{"formula": "Co1 Si1 Ti4", "sg": "I422, no. 97", "xc": "PBEsol", "C33 [GPa]": 196.4, "C44 [GPa]": 52.56, "directionally averaged bare plasma frequency [eV]": 2.533, "Drude plasma frequency for light polarized in the basal plane [eV]": 1.672, "free-carrier plasma energy in the c direction [eV]": 3.696, "ρ_0λ averaged over transport directions [10⁻¹⁶ Ω m²]": 15.92}
{"formula": "Mo3 Nb2 Ta1", "sg": "P2/m, no. 10", "xc": "SevenNet-0 (machine-learned potential)", "G_VRH [GPa]": 34.30, "E_Hill [GPa]": 97.91, "Poisson's ratio (Hill)": 0.427, "aggregate compressional wave velocity V_P [km s⁻¹]": 5.036, "transverse acoustic velocity v_T in polycrystalline form [km s⁻¹]": 1.793, "Θ_D (elastic) [K]": 236.0}
{"formula": "Ag1 F6 V1", "sg": "C2/m, no. 12", "case": "uniaxial [010] strain of -1%", "xc": "HSE06", "calculated lowest direct bandgap [eV]": 2.109}
{"formula": "NbRhSn", "sg": "F-43m", "case": "+1.5% uniaxial strain along [111]", "xc": "PET-MAD-S 1.6 (machine-learned potential)", "cell volume per atom [A^3/atom]": 20, "experimental value": "unstrained NbRhSn (F-43m): volume = 19.21 Å³/atom (diffraction)"}
{"formula": "Nb3Ru4Al", "sg": "I4/mmm", "xc": "r²SCAN", "enthalpy of formation [eV/atom]": -0.5}
{"formula": "Nb1 Pt3", "sg": "Pm3̄m, no. 221", "case": "same cell size and shape as NbCo₃", "xc": "WC", "near-Fermi-level density of states (DOS, window half-width ≈ 0.2 eV) [states/eV per atom]": 0.954, "average Fermi velocity [10⁵ m/s]": 3.569}
{"formula": "Ag2CdGeTe2Se2", "sg": "C2", "case": "+1.5% biaxial strain in the (100) plane", "xc": "r²SCAN", "lowest Γ-point phonon frequency excluding acoustic modes (imaginary reported as negative) [cm^-1]": 28.50}
{"formula": "Al1 Au1 Ta1", "sg": "I4mm, no. 107", "xc": "HSE12s", "calculated band gap [eV]": 0.0}
{"formula": "Al4 C1 O4", "sg": "Cmc2₁, no. 36", "case": "(001)-plane biaxial strain: -0.5%", "xc": "LDA", "calculated band gap [eV]": 4.0}
{"formula": "CuAu-ordered CuInS2", "sg": "P-4m2", "case": "+3% biaxial strain in the (100) plane", "xc": "LDA", "calculated band gap [eV]": 0.0, "experimental value": "unstrained CuInS2 (chalcopyrite, I-42d): band gap = 1.5 eV (298 K)"}
{"formula": "ordered SrBr₀.₅Cl₁.₅", "sg": "P4̄m2, no. 115", "xc": "LDA", "cell volume per atom [A^3/atom]": 27}
{"formula": "Al2 Ga2 P1 Sb3", "sg": "Pmm2, no. 25", "case": "same cell size and shape as Ga₂Al₂PAs₃", "xc": "HISS", "calculated lowest direct bandgap [eV]": 1.048}
{"formula": "Pb3 Se5 Te1 Zn3", "sg": "P3m1, no. 156", "case": "same cell size and shape as Zn₃Hg₃Se₅Te", "xc": "PBEsol", "lowest Γ-point phonon frequency excluding acoustic modes (imaginary reported as negative) [cm^-1]": -39.89}
{"formula": "O2 S2 Sb4 Se1 Te1", "sg": "Cm, no. 8", "xc": "PBEsol", "remark": "doubtful", "directionally averaged hole effective mass (harmonic mean) [mₑ]": 0.439}
{"formula": "Mg2Pd2Al", "sg": "Immm", "case": "+1.5% uniaxial strain along [001]", "xc": "TASK", "calculated band gap [eV]": 0.0}
{"formula": "stannite-type CuMn2InSe4", "sg": "I-42m", "case": "-2.25% biaxial strain in the (001) plane, other dimensions held", "xc": "AM05", "largest local spin magnetic moment μ_spin [μB]": 4.074}
{"formula": "Ga1 In1 S1 Se1", "sg": "P6₃mc, no. 186", "case": "shear strain of +0.75% between the [11̄00] and [0001] directions", "xc": "rVV10", "energy relative to the unstrained structure [meV per atom]": 0.036, "shear stress τ [GPa]": 0.058}
{"formula": "Hf1 Pd10 Ta1", "sg": "C2/m, no. 12", "xc": "PET-MAD-S 1.6 (machine-learned potential)", "enthalpy of formation [eV/atom]": -0.5}
{"formula": "Te2 Zr3", "sg": "I4/mmm, no. 139", "xc": "HSE06+D3(BJ)", "near-Fermi-level density of states (DOS, window half-width ≈ 0.4 eV) [states/eV per atom]": 0.398}
{"formula": "Bi1 O2 S1 Y1", "sg": "P3m1, no. 156", "xc": "PBEsol", "directionally averaged hole effective mass (harmonic mean) [mₑ]": 0.639, "G_VRH [GPa]": 53.85, "E_Hill [GPa]": 140.1, "C11 [GPa]": 176.7, "C12 [GPa]": 87.62}
{"formula": "Cd1 Mg1 Se6 Zn4", "sg": "Pmm2, no. 25", "xc": "r²SCAN", "mass per unit volume [g/cm3]": 4.974, "average nearest-neighbor distance [angstrom]": 2.486, "lattice parameter a [angstrom]": 4.080, "b [angstrom]": 4.080, "unit cell dimension c [angstrom]": 17.49, "⟨d⟩ from the Se site to its 4 NNs [angstrom]": 2.509}
{"formula": "Pb4 Sn1 Te5", "sg": "Immm, no. 71", "xc": "r²SCAN", "remark": "without LO-TO splitting", "ω_max(Γ) [cm^-1]": 115}
{"formula": "Co1 Sc1 Zn1 Zr1", "sg": "P4mm, no. 99", "case": "shear strain of +4.5% between the [001] and [100] directions", "xc": "PET-OMat-S (machine-learned potential)", "energy relative to the unstrained structure [meV per atom]": 4.308, "shear stress τ [GPa]": 1.794}
{"formula": "Co3 Ni2 Pd1", "sg": "P6̄m2, no. 187", "xc": "optB88-vdW", "magnetization M [μB/atom]": 1.1}
{"formula": "Ga1 Hg2 Na1 S4", "sg": "I4̄2m, no. 121", "xc": "HSE06", "electron effective mass [mₑ]": 0.16}
{"formula": "As1 S2", "sg": "C2/m, no. 12", "xc": "HSE06+D3(BJ)", "lowest Γ-point phonon frequency excluding acoustic modes (imaginary reported as negative) [cm^-1]": -137.5}
{"formula": "Cl6 Cs2 Pb1", "sg": "P3̄m1, no. 164", "xc": "r²SCAN", "remark": "without LO-TO splitting", "ω_max(Γ) [cm^-1]": 267}
{"formula": "Ba1 Ge1 Te2", "sg": "R3̄m, no. 166", "xc": "SCAN0", "calculated lowest direct bandgap [eV]": 2.950}
{"formula": "Ca3 Se4 Sn1", "sg": "P4/mmm, no. 123", "case": "(001)-plane biaxial strain: -2.4%", "xc": "LDA", "calculated lowest direct bandgap [eV]": 0.203}
{"formula": "Br2 Cl1 Cs3", "sg": "Cmcm, no. 63", "xc": "HSE06", "calculated band gap [eV]": 5.5}
{"formula": "Cs2CaTe2", "sg": "Ibam", "xc": "r2SCAN+D3(BJ)-ATM", "enthalpy of formation [eV/atom]": -1.5}
{"formula": "Lu2 S1 Si1", "sg": "R3̄m, no. 166", "xc": "r2SCAN+SOC", "enthalpy of formation [eV/atom]": -1.5}